Computed values

Q: What does r2SCAN+U+rVV10 give for Fe2OCl4 (#12)?
A: The maximum on-site magnetic moment is 3.58 Bohr magnetons, the magnetization is 0.00 T and the energetic preference for ferromagnetism over the lowest-lying alternative ordering is -194.5 meV per magnetic atom.

Task: estimate the GGA-PBEsol result for Na4Zr5S11 (P2/m).
Answer: net magnetization 0.0 μ_B/atom

Task: estimate the GGA-PBE result for CdCrCl4 (#109).
Answer: net magnetization 0.7 μ_B/atom

Q: What does a test of r2SCAN's magnetic order (no splitting calculated) give for LiCuMnSe2 (#10)?
A: The mean AM spin splitting at the HSE06 level is 0.000 eV.

Task: estimate the r2SCAN meta-GGA result for Li4NiPtSb2 (I-42d).
Answer: net magnetization 0.0 μ_B/atom

Q: What does r2SCAN+rVV10 give for NaSc2I6 (#143)?
A: The enthalpy of formation is -1.4 eV atom⁻¹.

Task: estimate the HSE06 hybrid DFT result for Rb2MgSi4 (#216).
Answer: calculated electronic band gap 2.0 eV

Task: estimate the r2SCAN meta-GGA result for EuPtIn4 (#63).
Answer: net magnetization 0.0 μ_B/atom

Q: What does r2SCAN+rVV10 give for Cs2AgCoBr6 (#225)?
A: The crystallographic density Dx is 5.11 g cm⁻³, the atomisation energy per atom is 3.01 eV atom⁻¹ and the N(EF) is 0.203 per eV per atom.

Q: What does HSE06 hybrid DFT give for ZnBe5N4 (#164)?
A: The calculated min. direct gap is 1.92 eV.

Task: estimate the GGA-PBE result for Fe2H (#58).
Answer: volume per atom 8 Å^3/atom

Task: estimate the r2SCAN+rVV10 result for CsMnCu3As2 (#164).
Answer: volume per atom 20 Å^3/atom

Q: What does r2SCAN meta-GGA give for ReFeAl2 (#129)?
A: The enthalpy of formation is -0.2 eV atom⁻¹.

Task: estimate the r2SCAN meta-GGA result for RhPtAg2Cd4 (#123) (remark: metallic, and in good metals electrons carry most of the heat).
Answer: Debye-averaged speed of sound 1.84 km/s, max. P-wave velocity VP over all directions 4.10 km/s, minimum acoustic velocity v_min over all propagation directions 1.09 km/s, polycrystalline acoustic impedance 43.0 MRayl and minimum lattice thermal conductivity at 300 K (Cahill model) 0.55 W m-1 K-1

Task: estimate the r2SCAN+rVV10 result for Co2ScTaN4 (P-3m1).
Answer: enthalpy of formation -0.9 eV atom⁻¹

Task: estimate the GGA-PBE result for Co2Ga2Ge (P-4c2).
Answer: enthalpy of formation -0.2 eV atom⁻¹

Q: What does r2SCAN+rVV10 give for rhombohedral BiFeO3 (R3c)?
A: The enthalpy of formation is -1.5 eV atom⁻¹.

Task: estimate the r2SCAN meta-GGA result for Cs2LiLaBi2 (#72).
Answer: volume per atom 45 Å^3/atom

Task: estimate the r2SCAN meta-GGA result for MgWRh6 (#225).
Answer: compression modulus 256 GPa

Q: What does r2SCAN+D4 give for arsenic trioxide (#1)?
A: The crystallographic density Dx is 3.94 g cm⁻³.
In experiments on As2O3 (amorphous), the density is 3738 kg/m³ (298 K).

Task: estimate the r2SCAN+rVV10 result for antifluorite copper(I) telluride.
Answer: net magnetization 0.0 μ_B/atom

Task: estimate the r2SCAN meta-GGA result for AgCaYTe3 (#160).
Answer: volume per atom 32 Å^3/atom

Task: estimate the r2SCAN+U result for Ba9Cr8Si4O30 (#155).
Answer: volume per atom 16 Å^3/atom

Task: estimate the r2SCAN meta-GGA result for Ta3Os (#223).
Answer: rigidity modulus 118 GPa and Young's modulus E 307 GPa

Task: estimate the r2SCAN meta-GGA result for LiYPdGe2 (#119).
Answer: crystallographic density Dx 6.49 g cm⁻³, E_hull (compound itself excluded from the hull) -46 meV atom⁻¹, atomisation energy per atom 4.31 eV atom⁻¹ and N(EF) 0.30 per eV per atom

Task: estimate the r2SCAN meta-GGA result for LiBeSb (#216).
Answer: crystallographic density Dx 4.16 g cm⁻³ and E_hull (compound itself excluded from the hull) 100 meV atom⁻¹

Task: estimate the r2SCAN meta-GGA result for Li2ZnGeS4 (#7).
Answer: enthalpy of formation -1.0 eV atom⁻¹

Q: What does HSE06 hybrid DFT give for silver bromide (#164)?
A: The volume per atom is 30 Å^3/atom.
Experiment gives AgBr (Fm-3m) a volume of 24.07 Å³/atom (diffraction).

Task: estimate the r2SCAN meta-GGA result for V3Ni3BeSi2 (#189).
Answer: rigidity modulus 110 GPa and Young's modulus E 274 GPa

Task: estimate the r2SCAN+U result for K4ScCr2F12 (I41).
Answer: crystallographic density Dx 3.11 g cm⁻³

Q: What does r2SCAN meta-GGA give for WC-type ruthenium monoboride?
A: The rigidity modulus is 193 GPa and the Young's modulus E is 484 GPa.

Task: estimate the r2SCAN+rVV10 result for CsNaPtS2 (#36).
Answer: volume per atom 27 Å^3/atom